First-principles data

- Mg2V2O7 in C2/m: DFT-r2SCAN hole effective mass (harmonic mean over directions) 2.088 m₀, Voigt–Reuss–Hill shear modulus 48.27 GPa, Young's modulus (Voigt–Reuss–Hill average) 127.7 GPa, polycrystalline Poisson's ratio ν (Hill average) 0.323, longitudinal wave velocity of the polycrystalline aggregate 7.479 km s⁻¹
- ordered PbHg$_{0.5}$Zn$_{0.5}$Te$_{2}$ in Pmm2, No. 25: DFT (LDA) (remark: doubtful: it relaxed to a cell whose proportions differ from the given one's by over 8%) E$_{form}$ -0.12 eV/atom
- double perovskite Sr$_{2}$AlTaO$_{6}$ in Fm$\bar{3}$m, No. 225, +2% isotropic strain within the (110) plane: r2SCANh calculated energy gap 4.82 eV
- Sn$_{2}$ZnO$_{3}$ in P2$_{1}$/m, No. 11: DFT-PBEsol average electron effective mass 0.38 m₀
- FeNi3S4 in P-43m: optB88-vdW+SOC electronic DOS in a window of about ±0.2 eV centered on the Fermi energy 0.620 states/eV per atom, highest spin moment of any atom 0.919 μB, largest orbital moment magnitude on any atom 0.015 μB
- OsSi4P4 in P1, +3% uniaxial strain along [010], other dimensions held: HISS calculated direct gap E$_{g}$,dir 2.958 eV
- SrSn$_{2}$Te$_{3}$ in P$\bar{3}$m1, No. 164: DFT-PBEsol (remark: without LO-TO splitting) highest phonon wavenumber at q = 0 (without LO–TO splitting) 141 cm^-1
- NbMoAg2Al4 in P-4m2, on the lattice of NbMoCu2Al4: DFT-PBEsol ρ(300 K) 38.6 micro-ohm cm
- HfZr3N in Pm-3m: DFT-PBEsol E$_{form}$ -0.79 eV/atom
- Na2ZrF6 in P-62m: PET-MAD-S 1.6 (machine-learned potential) frequency of the lowest Γ-point optical mode (negative values denote imaginary frequencies) 57.46 cm^-1
- Mn$_{2}$CoSn in F$\bar{4}$3m, No. 216: PET-OMat-S (machine-learned potential) E$_{form}$ 0.03 eV/atom
- cubic BaF2 in Fm-3m, -0.8% biaxial strain in the (110) plane: GW (G0W0 from r2SCAN) calculated direct gap E$_{g}$,dir 9.967 eV; vs lab value: unstrained BaF2 (Fm-3m): smallest direct gap 11.0 eV (far-UV reflectance)
- HfZr3O8 in P1: DFT-r2SCAN E$_{form}$ -3.74 eV/atom
- VNb$_{2}$Mn$_{3}$ in P4/mmm, No. 123: DFT-r2SCAN (remark: without LO-TO splitting) highest phonon wavenumber at q = 0 (without LO–TO splitting) 345 cm^-1
- LaPbSbO$_{6}$ in P312, No. 149: DFT-r2SCAN frequency of the lowest Γ-point optical mode (negative values denote imaginary frequencies) 91.76 cm^-1, average high-frequency dielectric constant 4.092, polarization-averaged long-wavelength refractive index 2.023, optical birefringence (extraordinary minus ordinary) -0.147
- Nb$_{3}$CoAl$_{3}$Si$_{2}$ in P$\bar{6}$2m, No. 189: MACE-MPA-0 (machine-learned potential) C$_{44}$ 112.4 GPa, polycrystalline Poisson's ratio ν (Hill average) 0.330, longitudinal wave velocity of the polycrystalline aggregate 6.964 km s⁻¹, transverse acoustic velocity v$_{T}$ in polycrystalline form 3.508 km s⁻¹, θ$_{D}$^el 476.5 K
- In$_{4}$AlN$_{4}$As in Imm2, No. 44: DFT-HSE06 electronic DOS in a window of about ±0.2 eV centered on the Fermi energy 0.077 states/eV per atom
- TiTa$_{2}$N in P4/nmm, No. 129: DFT (LDA) average volume per atom 13.5 Å³ per atom
- In$_{2}$ZrCl$_{6}$ in P$\bar{3}$m1, No. 164: r2SCAN+rVV10 (remark: without LO-TO splitting) highest phonon wavenumber at q = 0 (without LO–TO splitting) 333 cm^-1
- Ti$_{3}$Mo in Imma, No. 74: DFT-r2SCAN unit cell dimension a 6.489 angstrom, unit-cell edge length b 6.598 angstrom, c 6.163 angstrom, ρ$_{calc}$ 6.030 g/cm³, mean distance to the closest neighbouring atom 2.721 angstrom
- MgZrIrAl in F$\bar{4}$3m, No. 216: CAM-B3LYP calculated energy gap 3.79 eV
- ordered AgGeSiAs$_{2.5}$P$_{0.5}$ in P1, No. 1: DFT-PBEsol electronic DOS in a window of about ±0.4 eV centered on the Fermi energy 0.194 states/eV per atom, Voigt–Reuss–Hill shear modulus 26.16 GPa, Young's modulus (Voigt–Reuss–Hill average) 69.79 GPa, frequency of the highest optical mode at Γ in the computed cell 393.0 cm^-1, ΔE$_{mix}$ vs. Cm AgGeSiP$_{3}$ and Cm AgGeSiAs$_{3}$ 5.269 meV atom⁻¹, polycrystalline Poisson's ratio ν (Hill average) 0.334
- ordered Ge$_{0.25}$Sn$_{0.625}$Si$_{0.125}$ in Cmm2, No. 35, -1.5% isotropic strain within the (001) plane: DFT-r2SCAN average volume per atom 31.2 Å³ per atom
- ordered Mg$_{0.5}$Cd$_{0.25}$Zn$_{0.25}$O in P$\bar{4}$m2, No. 115, -0.5% uniaxial strain parallel to [001]: DFT-r2SCAN total energy per atom referenced to zero strain 0.048 meV atom⁻¹, σ (uniaxial, tension positive) -0.236 GPa